Crystal & Space group & System & Method & Remark & Result & measured \\
\hline
NiAsO4 & I41md & - & PET-OMat-S (machine-learned potential) & doubtful: the cell is unstable against strain in DFT & modulus of rigidity (Hill average) 92.05 GPa; Hill-averaged Young's modulus 229.1 GPa; elastic stiffness coefficient c11 303.9 GPa; elastic stiffness coefficient c12 -4.34 GPa; elastic stiffness coefficient c13 106.3 GPa; elastic stiffness coefficient c33 374.4 GPa & - \\
Sc6O5 & C2/m & (010) surface, 4.7 Å film & mTASK & - & WF 2.1 eV & - \\
Ga2Al3P4As & Imm2 & - & PBEsol & - & wavenumber of the lowest-lying optical phonon at the Brillouin zone centre (negative if imaginary) 73.72 cm-1; direction-averaged optical dielectric constant 9.495; direction-averaged n(0) 3.082 & - \\
copper(II) metasilicate (CuSiO3) & Pmma & Ag_Cu, sublattice concentration 1/8 & rVV10 & not the ground state & total magnetization of the cell 6 μB; largest local spin magnetic moment μ_spin 0.665 μB & - \\
Fe-Pt-Ni compound Fe2Pt2Ni3 & I4/mmm & (101) facet, 7.8 Å thick & BEEF-vdW & - & WF 4.9 eV & - \\
B2 ScCo & - & (110) facet, 6.5 Å thick & HSE06 & - & largest local spin magnetic moment μ_spin 1.664 μB & - \\
MgPt3O8 & R-3m & - & LDA & - & modulus of rigidity (Hill average) 42.33 GPa; Hill-averaged Young's modulus 108.0 GPa; elastic stiffness coefficient c11 311.4 GPa; elastic stiffness coefficient c12 92.95 GPa; elastic stiffness coefficient c13 31.03 GPa; elastic stiffness coefficient c33 53.64 GPa & - \\
Rb5Cl4I & C2/m & (100) surface, 6.8 Å film & r2SCAN & - & γ_surf 0.3 J m⁻² & - \\
Hf-Zr-Ga-Bi compound Hf4Zr2GaBi2 & Amm2 & - & r2SCAN & - & crystallographic density Dx 11.50 g/cm³; average nearest-neighbour interatomic distance 2.850 Å; a-axis length 3.977 Å; unit-cell parameter b 13.18 Å; lattice constant c 7.631 Å; average distance d_avg from Hf to the 11 nearest atoms 3.129 Å & - \\
SrVSbO6 & Cm & - & PBEsol & - & volume 14 Å3/atom & - \\
Pt8Pd & I4/mmm & (110) surface, 17.6 Å film & HSEsol & - & calculated band gap 0.0 eV & - \\
K2ZnPo2 & Ibam & neutral Zn vacancy, 30-atom cell, from the pure elements & HSE06 & doubtful: it includes the strain energy of another functional's geometry & E_f 2.1 eV & - \\
B8 aluminium arsenide & - & Na_Al, sublattice concentration 1/18 & r²SCAN+D3(BJ)-ATM & - & energy of substitution 0.9 eV & - \\
gallium(III) antimonide-I & - & Ni_Ga, sublattice concentration 1/16 & r²SCAN+rVV10 & doubtful: the moment doesn't fit the electron count, so bands are partly filled on this k-mesh & calculated max. energy gap near EF 0.206 eV; calculated electronic gap between occupied and empty levels 0.000 eV & undoped GaSb (zinc blende, F-43m): band gap 0.81 eV (0 K, temperature-dependent photoluminescence) \\
Hf-Mn-Au compound HfMnAu4 & P4/mmm & - & PBEsol+DMFT & - & highest long-lived on-site d-electron moment in the paramagnetic (PM) phase 3.905 μB; largest equal-time local magnetic moment of any d shell 3.991 μB & - \\
Ir-Cu compound Ir2Cu3 & R-3m & (10-11) facet, 9.2 Å thick & SOGGA & doubtful: it includes the strain energy of another functional's geometry & γ_surf 2.6 J m⁻² & - \\